MACE-MPA-0 (machine-learned potential) predicts that beta′-AuZn (uniaxial [111] strain of +1%) has an energy relative to the unstrained cell of 0.527 meV/atom and a uniaxial stress, positive in tension of 1.022 GPa.

HSE06@PBE gives 2H-SnS2 (P-3m1) (+1.5% biaxial (0001) strain at constant perpendicular cell length) a computed smallest direct gap of 2.237 eV. In experiments on unstrained SnS2 (P-3m1), the smallest direct gap is 2.88 eV (optical measurement).

PBE+D4 gives cubic BAs (F-43m) (+3% biaxial strain in the (001) plane, other dimensions held) a hole mass (harmonic mean over directions) of 0.221 m_e, an energy relative to the unstrained cell of 24.43 meV/atom and a mean in-plane stress, positive in tension of 8.982 GPa.

DFT-PBEsol predicts that beta-cristobalite SiO2 (I-42d) has a shear modulus (Hill average) of 29.29 GPa, a Young's modulus (Hill average) of 62.01 GPa, an energy relative to the rutile structure of -62.66 meV/atom, a Poisson's ratio (Hill average) of 0.059 and a longitudinal speed of sound in a polycrystal of 5.331 km/s. Measurements on SiO2 (P3121) find a longitudinal speed of sound of 6.048 km/s (295 K, Voigt-Reuss-Hill average of measured elastic constants). Measurements on SiO2 (amorphous) find a shear modulus of 30 GPa and a Young's modulus of 73.1 GPa (293 K). Measurements on SiO2 (amorphous, vitreous) find a Poisson's ratio of 0.17 (298 K).

CHGNet 0.3.0 (machine-learned potential) gives the lanthanum cobalt boride LaCo2B2 (I4/mmm) (uniaxial [001] strain of +3%) a lowest optical phonon at the zone centre (negative if imaginary) of 76.47 cm⁻¹.

DFT-PBE predicts that ε-TiH2 (remark: doubtful) has a mean Fermi velocity of 2.414 10⁵ m/s.

HSE06@PBE predicts that InGaN2 (R-3m) (+3% uniaxial strain along [0001]) has a computed band gap of 1.44 eV. Measurements on In0.5Ga0.5N (alloy, wurtzite, P63mc) find a band gap of 1.75 eV (film, 295 K, optical absorption).

PW91 predicts that beta-Sn (I41/amd) (at 2 GPa) has a resistivity times mean free path, ρλ (in the basal plane) of 7.895 10⁻¹⁶ Ω m² and a resistivity times mean free path, ρλ (along c) of 9.465 10⁻¹⁶ Ω m².